First-principles data

compound  space group  system  expt.  functional  remark  result
ZrHfO<sub>4</sub>  I-4m2, No. 119  (100) slab, thickness t = 8.1 Å  -  PBE  -  electron affinity 2.8 eV
GeS (germanium monosulfide)  R3m, No. 160  (11-20) slab, thickness t = 7.5 Å  GeS (Pnma): electron affinity = 4.11 eV (photoemission ionisation energy minus band gap)  PBEsol  -  electron affinity 4.0 eV
Ga<sub>2</sub>Al<sub>2</sub>As<sub>3</sub>Sb  C2, No. 5  point defect Si<sub>As</sub> (site 1 of 2), sublattice concentration 1/12  -  PBE+D3(BJ)  doubtful: it includes the strain energy of another functional's geometry  substitution energy 1.5 eV
PdNi<sub>2</sub>  I4/mmm, No. 139  point defect Au<sub>Ni</sub>, sublattice concentration 1/18  -  r2SCAN  doubtful: it includes the strain energy of another functional's geometry  substitution energy 0.2 eV
FeB-type hafnium monosilicide  -  (001) slab, thickness t = 7.8 Å  -  CHGNet 0.3.0 (machine-learned potential)  -  surface energy 1.4 J/m2
CsGaS2-mC16  C2/c  neutral Ga vacancy, 32-atom cell  -  PBEsol  -  net spin moment of the cell 1 μB; largest spin moment on one atom 0.244 μB
MgO  Fm-3m  (001) surface, 8.4 Å film  MgO (Fm-3m): ionisation energy = 9.1 eV (UPS)  PW91  -  ionization energy 5.2 eV
NbSi3C4  R3m  neutral Nb-on-Si antisite (site 1 of 3), 32-atom cell  -  LAK  doubtful: the average over energy may be far from the value at the Fermi level itself, and can even change the other way  density of states within about 0.4 eV of the Fermi level 0.260 states/eV per atom
L10 NiCu  -  (110) slab, thickness t = 3.5 Å  -  PBEsol  -  density of states within about 0.2 eV of the Fermi level 1.760 states/eV per atom; spin polarisation near the Fermi level -73.27 %; largest spin moment on one atom 0.527 μB
Ti<sub>2</sub>Cl<sub>3</sub>Br<sub>3</sub>  R3, No. 146  sheet, 2L  -  optB88-vdW  -  net magnetic moment 0.2 μB/atom
corundum-type gallium oxide  -  (0001) slab, thickness t = 6.7 Å  bulk Ga2O3 (α (corundum), R-3c): smallest direct gap = 5.3 eV  HSE06@PBE  -  computed smallest direct gap 4.991 eV
tetragonal bismuth oxychloride  P4/nmm, No. 129  sheet, 1 monolayer  bulk BiOCl (P4/nmm): band gap = 3.46 eV (experimental value quoted from Springer Materials)  LDA  -  computed band gap 2.7 eV